Simulation summary

ThScBi (I4/mmm) by r2SCAN+rVV10 => largest atom-resolved magnetic moment 0.56 Bohr magnetons, saturation magnetisation μ_0M_s 0.00 T, magnitude of the spin polarisation of the Fermi-level density of states 0.00 %, energy of the lowest non-ferromagnetic order relative to the ferromagnetic state -8 meV per magnetic atom
Eu₄MgC₃P₂ (I-4m2, tetragonal) by r²SCAN => volume 20.5 Å³/atom
Mn₃Al₄Si₃ (P4/nmm, tetragonal) by r²SCAN => magnetic moment per atom 0.00 μ_B/atom
BaCa₂Ru₂O₇ (P4₂/mnm, tetragonal) by r2SCAN+rVV10 => modulus of rigidity 70 GPa, Young's modulus of elasticity 184 GPa
minrecordite (CaZn(CO₃)₂) by r²SCAN => magnetic moment per atom 0.00 μ_B/atom
GaAl₃N₄ (Pm, monoclinic) by HSE => computed band-gap energy 4.95 eV; vs experiment: Al0.75Ga0.25N (alloy, wurtzite, P63mc): band gap 5.25 eV (film, 300 K, deep-UV photoluminescence)
KSiON (Cmce, orthorhombic) by r²SCAN => modulus of rigidity 28 GPa, Young's modulus of elasticity 70 GPa
AlW₃N₆ (P6₃/mcm, hexagonal), (10-13) face by r²SCAN => surface formation energy 1.12 J/m^2
Hf₆Ti₆CuC₄N₆ (Pm, monoclinic) by r²SCAN => volume 11.8 Å³/atom
Ni₉ZnGa₈ (P-31m, trigonal) by r²SCAN => modulus of rigidity 55 GPa, Young's modulus of elasticity 149 GPa
Bi₂W₃O₁₂ (P6₃, hexagonal) by r2SCAN+U+rVV10 => formation energy from the elements -1.95 eV/atom
MoSiO₅ (P4/n, tetragonal) by r2SCAN+U => K0 40 GPa
dinickel germanide (Ni₂Ge) (Pnma, orthorhombic) by r²SCAN => calculated density 9.10 g/cm³, E_coh 4.65 eV/atom, DOS(EF) 0.506 per eV per atom
SmMnO3 (Pnma), double counting: following, kelvin: 600 by PBEsol+DMFT at 600 K (remark: 4f levels left out) => relative DMFT spectral weight of the magnetic ions at the poorer gap edge (taken as 0 for no gap or a gap set by a wide band) 65 %
Zr₃TaN₂ (Cmcm, orthorhombic), (201) face by r²SCAN => surface formation energy 2.29 J/m^2
Ba₂PbUO₆ (P2₁/c, monoclinic) by r²SCAN => modulus of rigidity 36 GPa, Young's modulus of elasticity 97 GPa
GeSi₃ (P-3m1, trigonal), (10-10) face by r2SCAN+rVV10 => surface formation energy 1.34 J/m^2
Bi₂SF₄ (P-3m1, trigonal), (0001) face by band alignment in G0W0 (on r2SCAN's bands) (remark: about 1.8 eV less on a face of like energy) => quasiparticle ionisation energy (IE) from G_0W_0 9.78 eV, depth of the G0W0 conduction band minimum below the vacuum level at the most stable surface 6.42 eV
Gd₃YO₆ (R-3, rhombohedral) by HSE => computed minimum direct energy gap 5.52 eV, computed band gap with SOC 5.51 eV
Ba₄RhPd₃ (P-3m1, trigonal), (10-10) face by r²SCAN => surface formation energy 0.56 J/m^2
MgVOsIr (Pmma), (001) surface by r²SCAN => workfunction 4.31 eV
CsFeSi₂O₆ (P1, triclinic) by r2SCAN+U => computed band-gap energy 3.28 eV
YCdAsSe (C2/m, monoclinic), neutral Se vacancy (V_Se), Se-rich limit by r2SCAN+rVV10 => formation energy E_f 4.67 eV
KCuMgTe2 (P3m1), interstitial H by the study of a defect (r2SCAN, against HSE06's band edges) => E_form (mid-gap Fermi level, growth conditions favoring the defect) 0.99 eV
Hg₂Cd₃TeS₄ (I-4m2, tetragonal) by r2SCAN+rVV10 => formation energy from the elements -0.52 eV/atom
BaYS2 (R-3m), (10-17) surface by r²SCAN => surface formation energy 0.71 J/m^2
Cu4Mg4NiO9 (Cm), (60-1) surface by r²SCAN => surface formation energy 0.97 J/m^2
scandium(III) telluride (Sc₂Te₃) (R-3, rhombohedral) by r2SCAN+rVV10 => K0 42 GPa
LuAgS₂ (R-3m, rhombohedral) by HSE => formation energy from the elements -1.47 eV/atom
Zr₁₉TiSnSb₁₂N₃ (P1, triclinic) by r²SCAN => K0 114 GPa
Hg₃Ge₂₀Si₃ (Pm-3n, cubic) by HSE => computed minimum direct energy gap 1.38 eV, computed band gap with SOC 0.98 eV
TaCoNi2 (Amm2) by r²SCAN => K0 231 GPa